First-principles data

SnBiSbTe4 (R-3m), sheet, 1 layer by LAK (remark: doubtful: it includes the strain energy of another functional's geometry) => ΔE$_{f}$ -0.08 eV/atom
Pt2CdSn (P-6m2), neutral Sn interstitial, 32-atom cell by GGA-PBE => density of states N(E) averaged over approximately E$_{F}$ ± 0.4 eV 0.362 states/eV per atom
Ba$_{2}$ZrTiO$_{6}$ (P4/mmm) by GGA-PBEsol => computed E$_{g}$ 2.21 eV; vs experimental value: Ba2ZrTiO6 (alloy, Pm-3m): band gap = 3.3 eV (diffuse reflectance)
InGaSeTe (P3m1) by PBE+D3(BJ) => C$_{44}$ 10.09 GPa
MgCd$_{5}$O$_{6}$ (P31m) by GGA-PBEsol => atomic volume 15.5 Å3/atom
In3Al2As5 (R3m), (11-20) surface, 6.3 Å film by r2SCAN+rVV10 => ionisation energy 5.37 eV
alpha-Ga(010) surface, film thickness 19.1 Å by GGA-PBEsol => work function Φ 4.68 eV; vs experimental value: Ga (Cmce): work function = 4 eV
Na$_{4}$SnS$_{4}$(001) surface (P-42$_{1}$c), film thickness 14.0 Å by WC (remark: doubtful: it includes the strain energy of another functional's geometry) => surface energy γ 0.40 J/m^2